Crystal & Space group & System & Functional & Result & measured \\
\hline
Ta3NbN4O4 & Cm & - & HSE06 & calculated largest gap near EF 3.150 eV; calculated energy of the lowest unoccupied state relative to the highest occupied state 3.150 eV & - \\
TaNbP2O10 & P4mm & - & PBE & total (electronic + ionic) dielectric constant 11.5 & - \\
Ba3NBi & Pm-3m, #221 & - & PBE+D4 & atomic volume 34.8 Å³ per atom & - \\
güggenite (MgCu2O3) & - & (010) surface, 14.3 Å slab & PET-OMat-S (machine-learned potential) & surface energy σ 1.27 J/m² & - \\
MgZr2O5 & Cmcm, #63 & (001) surface, 15.6 Å slab & HSE06@PBE & ionization potential (IP) 6.61 eV & - \\
Ga4AlAs5 & Cm, #8 & (010) surface, 6.1 Å slab & PBE & ionization potential (IP) 5.10 eV & - \\
rock-salt indium(III) nitride & - & O atom occupying a N lattice site, 12.5% O doping & PBE & cell length a 4.743 angstrom; ⟨d⟩ from the doped site to its 6 NNs 2.408 angstrom; relative change in volume per atom 2.250 % & - \\
PtSn4 & Ccce, #68 & (001) surface, 6.5 Å slab & WC & E_vac − EF 4.12 eV & PtSn4 (orthorhombic PtSn4, Ccce): work function = 4.7 eV (film, (010) face, photoemission secondary electron cut-off) \\
gold & - & (111) thin film, thickness: approx. 12 Å & PBE & density of states within about 0.2 eV of the Fermi energy 0.291 states/eV per atom & - \\
Al2AsP & P4/mmm, #123 & - & PBEsol & bulk modulus K 99 GPa & - \\
MnCoFe4O8 & F-43m & - & r²SCAN & density of states within about 0.4 eV of the Fermi energy 0.978 states/eV per atom; spin polarization ratio near the Fermi energy 10.78 %; largest atomic spin magnetic moment 4.170 μ_B & - \\
β-tin Si & I41/amd & (001) surface, 9.8 Å film & RPBE & surface energy σ 0.80 J/m² & Si (Fd-3m): surface energy = 1.24 J/m² (single crystal, solid-vapour) \\